Q: What does PET-OMat-S+D3(BJ) (machine-learned potential) give for CuBi2S3F (space group P21/m) (+1% strain applied along the [010] axis)?
A: The average volume per atom is 20 A^3/atom.

Task: estimate the MACE-MPA-0+D3(BJ) (machine-learned potential) result for stannite Cu2HgGeS4 (space group I-42m) (-1% biaxial strain in the (110) plane).
Answer: average volume per atom 19 A^3/atom
When unstrained Cu2HgGeS4 (I-42m) is measured, the volume is 19.84 Å³/atom (diffraction).

Task: estimate the r²SCAN result for La4NiO8 (space group Cmmm) (+0.5% strain applied along the [001] axis).
Answer: average volume per atom 14 A^3/atom

Q: What does GGA-PBEsol give for ZnHgSe2 (space group P-4m2)?
A: The average volume per atom is 26 A^3/atom.

Q: What does rVV10 give for C12H11Cl3CoN6 (space group P-1) (under 3 GPa pressure)?
A: The average volume per atom is 10 A^3/atom.
Measurements on C12H11Cl3CoN6 (P-1) at ambient pressure find a volume of 11.87 Å³/atom (100 K, diffraction).

Q: What does SevenNet-0 (machine-learned potential) give for MgBi2O6 (space group P-421m)?
A: The average volume per atom is 14 A^3/atom.

Q: What does MACE-MPA-0 (machine-learned potential) give for FePdS2 (space group P-6m2)?
A: The average volume per atom is 15 A^3/atom.

Task: estimate the r²SCAN result for Ge4S2SeTe (space group P4/mmm).
Answer: average volume per atom 22 A^3/atom

Task: estimate the GGA-PBEsol result for NbWPt6 (space group P4/mmm).
Answer: average volume per atom 15 A^3/atom

Q: What does GGA-PBEsol give for Pt6Mn5Al (space group C2/m) (remark: not the ground state)?
A: The average volume per atom is 14 A^3/atom.

Task: estimate the PET-OMAD-S (machine-learned potential) result for Hg2Mg2SSe3 (space group P3m1).
Answer: average volume per atom 27 A^3/atom

Task: estimate the Stillinger-Weber (force field) result for Hg3Zn5S5Se3 (space group P3m1) (under biaxial strain of +0.5% in the (0001) plane).
Answer: average volume per atom 23 A^3/atom

Q: What does MACE-MPA-0+D3(BJ) (machine-learned potential) give for ZrTiS4 (space group P2/m) (+3% biaxial strain in the (100) plane)?
A: The average volume per atom is 21 A^3/atom.

Q: What does HSE give for NbGeAs (space group P4/nmm)?
A: The average volume per atom is 17 A^3/atom.

Q: What does r²SCAN give for Zr3CrAl2C2 (space group P3m1)?
A: The average volume per atom is 16 A^3/atom.

Q: What does r²SCAN give for BaSr2MgTe4 (space group Imma)?
A: The average volume per atom is 37 A^3/atom.

Q: What does r²SCAN give for Ta4Nb7 (space group P-1) (under 6 GPa pressure)?
A: The average volume per atom is 17 A^3/atom.

Q: What does r²SCAN give for MgTaAu6 (space group P4/mmm)?
A: The average volume per atom is 18 A^3/atom.

Q: What does LAK give for L10 PtV?
A: The average volume per atom is 14 A^3/atom.
Experiment gives it a volume of 14.08 Å³/atom (diffraction).

Task: estimate the PET-OMat-S+D3(BJ) (machine-learned potential) result for C4H3F2N (space group Pbca) (under 1 GPa pressure).
Answer: average volume per atom 10 A^3/atom
When C4H3F2N (Pbca) at ambient pressure is measured, the volume is 10.40 Å³/atom (120 K, diffraction).

Task: estimate the DFT-LDA result for CoAl3 (space group P63/mmc) (+1.5% strain applied along the [0001] axis).
Answer: average volume per atom 14 A^3/atom

Q: What does HSE give for Ti12CO3N2 (space group Cmm2) (under 5 GPa pressure)?
A: The average volume per atom is 12 A^3/atom.

Task: estimate the r²SCAN result for SrCoAl2 (space group P21/m).
Answer: average volume per atom 21 A^3/atom

Q: What does GGA-PBEsol give for BaAg2SiS3Se (space group Cmm2)?
A: The average volume per atom is 23 A^3/atom.

Q: What does r²SCAN give for La3Al15Ge5O37 (space group Cc) (remark: doubtful: the cell isn't fully relaxed)?
A: The average volume per atom is 10 A^3/atom.

Q: What does r²SCAN give for Ag2B2S3Se (space group P1) (P1 order with 40% unlike pairs)?
A: The average volume per atom is 17 A^3/atom.

Q: What does SevenNet-0 (machine-learned potential) give for Cu3Mg (space group Pm-3m)?
A: The average volume per atom is 13 A^3/atom.

Task: estimate the PET-MAD-S 1.6 (machine-learned potential) result for Cd3In2Al (space group Cmmm).
Answer: average volume per atom 23 A^3/atom

Q: What does HSE give for NiAs-type MgTe (space group P63/mmc) (+0.5% strain applied along the [1-100] axis)?
A: The average volume per atom is 26 A^3/atom.
In experiments on unstrained MgTe (P63mc), the volume is 33.00 Å³/atom (diffraction).

Task: estimate the PET-OMat-S (machine-learned potential) result for β-Cr2N (space group P-31m).
Answer: average volume per atom 10 A^3/atom
In the lab, it shows a volume of 9.97 Å³/atom (diffraction).

Task: estimate the PET-OMat-S (machine-learned potential) result for AuCu5Sn6 (space group P-3m1).
Answer: average volume per atom 20 A^3/atom

Q: What does r²SCAN give for Zr3Co2Cu3 (space group P-62m)?
A: The average volume per atom is 16 A^3/atom.